DFT results

Within PET-OMat-S (machine-learned potential), a neutral H interstitial (Hᵢ) in IrNaRbF₆ (P312) (vs. pure elements, 27 atoms/cell) is found to have a ΔEf of -0.2 eV.
Within DFT (LDA), a neutral Cu vacancy in Au4Cu (C2/m) (30-atom cell, Au-rich) (remark: doubtful: it includes the strain energy of another functional's geometry) is found to have a ΔEf of 1.2 eV.
Sn substituting for Cu in SrCuO2 (Cmcm) (1 in 8) was studied in r2SCAN+rVV10, where its mean density of states in a window of roughly ±0.4 eV centred on EF equals 0.231 states/eV per atom.
Zn substituting for Al (Zn(Al)) (site 2 of 2) in Al₃Nb₂Hf₄C₃ (C2/c) (site fraction 1/6) was studied in DFT (LDA) (remark: doubtful: it includes the strain energy of another functional's geometry), where its ΔE_sub equals 0.6 eV.
Ga4Al3P3As4 (R3m) was studied in hybrid DFT (HSE06), where its calculated maximum bandgap in the neighbourhood of the Fermi energy equals 1.987 eV and its calculated energy gap between occupied and unoccupied states equals 1.987 eV.
Within hybrid DFT (HSE06), SnAg₂STe₂ (Cmc2₁) is found to have a V/N of 30 Å³/atom.
Within EV93, a (010)-oriented Cd₂Cs₂OSe₂ surface (C2/m) (8.7 Å thick) is found to have an electron affinity (EA) of 2.2 eV.
The (11-20) surface of MgZn2O3 (P-3m1) (4.5 Å film) was studied in HISS, where its calculated band gap Eg equals 2.0 eV. As measured, MgZn2O3 (alloy, P63mc) has a band gap of 3.99 eV (film, optical transmission).